First-principles data

tetragonal SnYb [P4/mmm] was studied in r²SCAN, where its calculated band-gap energy equals 0.00 eV.
Within HSE, BaS3 [P-421m] is found to have a calculated band-gap energy of 2.49 eV. In experiments on BaS3 (P-421m), the band gap is 2.51 eV (nanostructure, diffuse reflectance).
Within HSE, CaTe2O5 [P21/c] is found to have a calculated band-gap energy of 4.85 eV.
Within G0W0 with spin-orbit coupling, Li2Sc2B2TeO10 [P21/c] is found to have a calculated band-gap energy of 6.30 eV.
Within r²SCAN, CeRu2OsB2 [Cmmm] is found to have a calculated band-gap energy of 0.00 eV.
monoclinic LaKSiS4 [P2_1] was studied in G0W0 with spin-orbit coupling, where its calculated band-gap energy equals 4.58 eV.
Within GW (G0W0 from r²SCAN), ScAlN2 [Pmc21] (start: r²SCAN) is found to have a calculated band-gap energy of 4.53 eV.
Within HSE, orthorhombic ZnY3N [Pnma] is found to have a calculated band-gap energy of 0.00 eV.